Simulation summary

Crystal & Space group & System & Method & Remark & Result & experimental value \\
\hline
cubic CTi & - & +0.75% uniaxial strain along [001] & PBEsol & - & resistivity times mean free path, ρλ (along c) 23.61 10⁻¹⁶ Ω m²; energy relative to the unstrained cell 0.823 meV/atom; uniaxial stress, positive in tension 3.579 GPa; mean Fermi velocity 5.597 10⁵ m/s & - \\
Cs$_3$Pd$_2$RbSe$_3$Te & P1 & - & vdW-DF3-opt2 & - & volume 32.6 Å³/atom & - \\
CsMg4P2As & P4/mmm & - & HSE06 & - & volume 25.9 Å³/atom & - \\
CoNi$_3$Sc$_6$Zn$_2$ & I4mm & -0.8% biaxial strain in the (001) plane & r2SCAN & without LO-TO splitting & highest zone-center phonon frequency 273 cm-1 & - \\
AsMg$_2$P$_3$Si$_2$ & C2 & - & PBEsol & - & bulk modulus 72 GPa & - \\
ordered Mg$_{0.75}$Zn$_{0.25}$O & C2/m & -0.8% biaxial strain in the (010) plane & PBEsol & - & volume 9.3 Å³/atom & - \\
CdN$_6$ & C2 & - & PET-OMat-S (machine-learned potential) & - & lowest optical phonon at the zone centre (negative if imaginary) 54.80 cm⁻¹ & - \\
V2MoCr & F-43m & - & HSE12s & - & density of states within about 0.2 eV of the Fermi level 0.819 states/eV per atom; mean Fermi velocity 5.214 10⁵ m/s; elastic constant C11 390.1 GPa; elastic constant C12 184.8 GPa; elastic constant C44 -64.56 GPa & - \\
Pb$_2$Pd & I4/mcm & on the lattice of PdIn2 & HSE06 & without LO-TO splitting & highest zone-center phonon frequency 185 cm-1 & - \\
AsB$_2$P & Pmc2$_1$ & - & PET-OMat-S (machine-learned potential) & without LO-TO splitting & highest zone-center phonon frequency 753 cm-1 & - \\
CdLaLuO$_6$Si & R3 & on the lattice of MgLaLuSiO6 & r2SCAN & doubtful: two programs disagree under PBEsol & calculated smallest direct gap 5.467 eV & - \\
Cs3Bi2Br9 & P-3m1 & - & PBEsol & - & volume 38.0 Å³/atom & volume 38.79 Å³/atom (diffraction) \\
CdSe & R3m & -3% uniaxial strain along [1-100], other dimensions held & HSE06 & - & calculated band gap 1.52 eV & unstrained CdSe (hexagonal, P63mc): band gap 1.7 eV \\
Se$_4$SnTe & C2/m & - & r²SCAN+D3(BJ) & - & formation energy -0.21 eV/atom & - \\
NiAs-type MgSe & - & -1.5% biaxial strain in the (0001) plane & HSE06 & - & calculated band gap 3.27 eV & unstrained MgSe (zinc blende, F-43m): band gap 4.05 eV (300 K) \\
hexagonal Gd$_2$O$_3$ & P$\bar{3}$m1 & -3.6% biaxial strain in the (10-10) plane, other dimensions held & HSE06 & - & largest spin moment on one atom 6.905 μB; energy relative to the unstrained cell 38.34 meV/atom; mean in-plane stress, positive in tension -13.02 GPa & - \\
AuNbZr$_2$ & P4/mmm & - & PET-MAD-S 1.6 (machine-learned potential) & - & formation energy -0.32 eV/atom & - \\
PtRb$_2$Se$_2$ & Immm & - & r2SCAN & - & highest zone-centre vibration of the computed cell 210.9 cm⁻¹ & - \\
S$_3$TeVZr & P3m1 & on the lattice of HfZrS3Te & r²SCAN+D3(BJ) & - & density of states within about 0.2 eV of the Fermi level 0.364 states/eV per atom; spin polarisation near the Fermi level 79.01 %; largest spin moment on one atom 1.531 μB & - \\
Ta3Li2 & I4/mmm & - & HSE06 & - & volume 17.4 Å³/atom & - \\
Al$_2$C$_4$TiV$_5$ & P3m1 & - & PBEsol & - & elastic constant C33 361.8 GPa; elastic constant C44 165.7 GPa; Poisson's ratio (Hill average) 0.193; longitudinal speed of sound in a polycrystal 8.993 km/s; transverse speed of sound in a polycrystal 5.549 km/s; elastic Debye temperature 819.9 K & - \\
AlGaS$_3$ & Cc & - & EV93 & - & mean electronic relative permittivity 4.860; long-wavelength refractive index (mean over directions) 2.205 & - \\
AsP$_3$ & P1 & - & optB88-vdW & doubtful: it relaxed to a cell whose proportions differ from the given one's by over 8% & volume 20.0 Å³/atom & - \\
Ba$_2$O$_8$Ti$_3$ & C2/m & - & HSE06 & - & volume 14.3 Å³/atom & - \\
Al$_3$PtRu$_2$ & Cmmm & - & HSE03 & - & lowest optical phonon at the zone centre (negative if imaginary) 112.1 cm⁻¹ & - \\
Mg$_7$Se$_2$Te$_5$ & R3m & +3.6% shear strain between [11-20] and [0001] & r2SCAN & - & energy relative to the unstrained cell 1.581 meV/atom; shear stress 0.447 GPa & - \\
Ga$_5$HfTi$_2$ & I4mm & - & PET-OMat-S (machine-learned potential) & without LO-TO splitting & highest zone-center phonon frequency 248 cm-1 & - \\
AsAuSi & R3m & +1.5% uniaxial strain along [11-20] & r2SCAN & - & static dielectric constant 11.7 & - \\
Ag$_3$AlB$_8$ & P6/mmm & on the lattice of Mg3AlB8 & MS-B86bl & - & density of states within about 0.4 eV of the Fermi level 0.228 states/eV per atom & - \\
Ni$_2$Pt$_3$Ru & P3m1 & - & HSE06 & doubtful & volume 14.2 Å³/atom & - \\
Mo$_3$S$_4$SeTe & Cm & - & rVV10 & - & formation energy -0.77 eV/atom & - \\
InNa$_2$PS$_4$ & I$\bar{4}$2m & - & DD-r²SCANH & - & calculated band gap 3.68 eV & - \\